r2SCAN shifted to the HSE06 gap gives Mg30CdZnO32 (P4/mmm) a refractive index in the long-wavelength limit of 1.71, an electronic contribution to the dielectric constant of 2.92, a n(589 nm) of 1.73, a birefringence Δn at long wavelengths of 0.000, a birefringence Δn at 589 nm of 0.000 and an Abbe number of 62. r2SCAN+rVV10 gives C5H4ClNO (Fdd2) an electron effective mass of 2.80 mₑ. r2SCAN+U gives Li4MnTiW2O12 (P1) an electron effective mass of 1.10 mₑ. r2SCAN predicts that Zn4B6O12Te (I-43m) has a bulk-to-shear modulus ratio of 2.16, a longitudinal sound velocity of 8.16 km/s, a shear sound velocity of 4.37 km/s, a v_m of 4.88 km/s, a Debye temperature of 672 K and a κ_L,min of 2.0 W m⁻¹ K⁻¹. r2SCAN gives CaIrCuGe2 (I-4m2) a ⟨q_Bader⟩(Ca) of 1.42 e, a ⟨q_Bader⟩(Ir) of -1.06 e, a ⟨q_Bader⟩(Cu) of 0.00 e and a ⟨q_Bader⟩(Ge) of -0.18 e. r2SCAN gives SrPd3In2 (P63/mmc) an absorptive part of the interband relative permittivity at 0.5 eV of 73, an absorptive part of the interband relative permittivity at 0.75 eV of 24, an absorptive part of the interband relative permittivity at 1 eV of 14, an absorptive part of the interband relative permittivity at 1.25 eV of 9.6, an absorptive part of the interband relative permittivity at 1.5 eV of 8.6 and an absorptive part of the interband relative permittivity at 2 eV of 6.5. r2SCAN gives Zn2Ga3Al6 (R-3m) a per-atom electron population of the occupied Al(3p) states of 2.2 and a DOS-weighted average of E − E_F over occupied Al 3p states of -4.67 eV. r2SCAN+rVV10 predicts that Ba5Bi2P (C2/c) has a density of states at the Fermi energy of 0.082 per eV per atom. r2SCAN+U shifted to the HSE06 gap gives Mg2TaWO6 (R3) a n_o(589 nm) of 2.44 and a refractive index n in the crystallographic c direction at λ = 589 nm of 2.48. r2SCAN+rVV10 shifted to the HSE06 gap predicts that Na3TlIn2Br6 (C2/m) has a refractive index along the b axis at 589 nm of 2.10, a principal refractive index at 589 nm (51° from a) of 2.10 and a principal refractive index at 589 nm (axis inclined 33° to c) of 2.17. r2SCAN gives LaYCuZn (P4mm) a magnetization of 0.020 T and a spin polarization of the density of states at the Fermi level of 8 %. r2SCAN predicts that AgCuAsS4 (I-4) has a product of resistivity and electron mean free path along the least favourable axis of 58.0 ×10⁻¹⁶ Ω m² and a transport spin polarization of -63 %. r2SCAN predicts that Tb(IO3)3 (P21/c) has a per-atom electron population of the occupied Tb(5d) states of 1.1, a barycentre of the filled part of the Tb 5d band referenced to the valence band edge E_v of -3.13 eV, a per-atom electron population of the occupied I(5p) states of 2.2, a barycentre of the filled part of the I 5p band referenced to the valence band edge E_v of -4.91 eV, a per-atom electron population of the occupied O(2p) states of 4.9 and a barycentre of the filled part of the O 2p band referenced to the valence band edge E_v of -2.14 eV. r2SCAN gives Pd5Cu3 (Fmmm) a L* of 84, an a* of 0.00, a CIELAB yellow-blue coordinate b* of 5 and a C* (CIELAB color) of 5. In the lab, AlF3 (R-3c) shows a bulk modulus of 53.06 GPa (powder, 295 K, diamond-anvil X-ray diffraction). r2SCAN predicts that AlF3 (Im-3) has a compression modulus of 54 GPa. r2SCAN+rVV10 predicts that Sr2CaAuN (P4/mmm) has a cell volume per atom of 25 A^3/atom.